Computed values

1. minrecordite (CaZnC2O6): PBEsol (remark: without LO-TO splitting) top zone-centre optical mode 1413 cm^-1
2. hexagonal Li9Sn4 (P6_3/mmc), ε_biax = +1.6% in the (0001) plane: PBE+D3 electronic DOS in a window of about ±0.4 eV centered on the Fermi energy 0.238 states/eV per atom
3. WSeTe, atomically thin sheet: LDA (remark: without LO-TO splitting) top zone-centre optical mode 288 cm^-1
4. rhombohedral LiTaN2 (R-3m): PBE mh* (harmonic average over directions) 0.367 m₀
5. tetragonal Mg2VAu5B2 (P4/mbm): PBE a-axis lattice constant 9.753 Å, unit-cell edge length c 3.282 Å
6. orthorhombic MgCl2 (Pnnm): PBEsol compression modulus 37 GPa
7. orthorhombic VOF3 (Pnc2), ε_biax = +0.75% in the (100) plane: PBE+D3(BJ) (remark: doubtful) electron band mass 5.44 m₀
8. monoclinic ordered Mg0.5Zn0.5I2 (P2/m): MACE-MPA-0+D3(BJ) (machine-learned potential) ΔHf -1.10 eV per atom
9. orthorhombic Sn2GeSiO8 (Pmmm), biaxially strained by +2% in the (100) plane, cell otherwise fixed: rigid-ion Morse (force field) E_strain 13.64 meV per atom, ⟨σ∥⟩ (tension positive) 9.851 GPa
10. In3GaP4 (Pmm2), -1.5% biaxial strain in the (001) plane: PBEsol average volume per atom 23.6 Å³/atom
11. Fe3Co2Ni7 (Amm2), +2% uniaxial strain along [001]: MEAM (force field) average volume per atom 11.3 Å³/atom
12. orthorhombic KLaHf2O6 (Amm2): SevenNet-l3i5 (machine-learned potential) lowest ω_opt(Γ) (< 0 if imaginary) -27.45 cm^-1
13. In2ScAlO6 (P-6m2): MACE-MPA-0 (machine-learned potential) ΔHf -2.53 eV per atom
14. ZrPtGe (F-43m): PBEsol mh* (harmonic average over directions) 0.392 m₀, GH 64.78 GPa, Young's modulus (Voigt–Reuss–Hill average) 170.9 GPa, c11 222.1 GPa, c12 125.2 GPa
15. monoclinic TiIrCo2Si4 (Pm), at 16 GPa: PBEsol longest Ti bond length in the first coordination shell 2.727 Å, volume change -6.716 %
16. cubic Sr3SbCl3 (Pm-3m): PET-OMat-S+D3(BJ) (machine-learned potential) (remark: without LO-TO splitting) top zone-centre optical mode 186 cm^-1
17. rhombohedral PbGeSe3 (R3m), constrained to the PbSiSe3 lattice: rev-vdW-DF2 electronic DOS in a window of about ±0.2 eV centered on the Fermi energy 0.319 states/eV per atom
18. trigonal ordered In0.5Sc0.5N (P3m1), constrained to the InGaN2 lattice: PET-OMAD-S (machine-learned potential) GH 33.36 GPa, Young's modulus (Voigt–Reuss–Hill average) 95.00 GPa, c11 270.5 GPa, c12 190.1 GPa, c13 173.0 GPa, c33 258.5 GPa
19. tetragonal TiWZn6 (P4/mmm), ε_biax = +2% in the (001) plane: PET-OMat-S (machine-learned potential) E_strain 6.419 meV per atom, ⟨σ∥⟩ (tension positive) 3.453 GPa
20. Lu2Zr2O7 pyrochlore: r2SCAN electron band mass 0.60 m₀
21. LiPbSi (P63/mmc), on the lattice of LiPbGe: LDA lowest ω_opt(Γ) (< 0 if imaginary) 38.85 cm^-1
22. InI (Cmcm), -0.8% uniaxial strain along [010]: PET-OMat-S+D3(BJ) (machine-learned potential) average volume per atom 35.6 Å³/atom; vs expt.: unstrained InI (Cmcm): volume = 37.20 Å³/atom (diffraction)
23. trigonal LaLuAl2O6 (P-3m1), biaxially strained by +2.25% in the (11-20) plane, cell otherwise fixed: r2SCAN electron band mass 0.39 m₀
24. tetragonal ordered Hf0.5Zr0.5O2 (I4_1/a), uniaxially strained by +1.6% along [001], zero transverse strain: PBE mean NN distance 2.070 Å, shortest O–neighbor distance in the first coordination shell 2.070 Å, longest O bond length in the first coordination shell 2.072 Å
25. orthorhombic Ba3Ti2ZrO9 (Cmmm): r2SCAN electron band mass 0.69 m₀
26. trigonal HfWS2Se2 (P3m1), at 2 GPa: r2SCAN electronic DOS in a window of about ±0.4 eV centered on the Fermi energy 0.135 states/eV per atom
27. ordered PdSe0.5Te0.5, atomically thin sheet: PBEsol (remark: doubtful) ΔHf -0.14 eV per atom
28. rhombohedral KBiS2 (R-3m): PBE ΔHf -0.81 eV per atom
29. tetragonal GeY2S4 (I-4m2): PBEsol density 3.944 g/cc, mean NN distance 2.689 Å, a-axis lattice constant 5.428 Å, unit-cell edge length c 10.82 Å, average Y-site bond length (6 nearest neighbors) 2.704 Å
30. tetragonal BaSrZr2O6 (P4/mmm): PBEsol total energy with respect to the Amm2-ordered phase 2.315 meV per atom
31. orthorhombic CoNi2Si6 (Immm), ε_biax = +2.25% in the (001) plane: PBE calculated band gap 0.00 eV
32. hexagonal RbF (P6_3/mmc): WC lowest ω_opt(Γ) (< 0 if imaginary) 59.13 cm^-1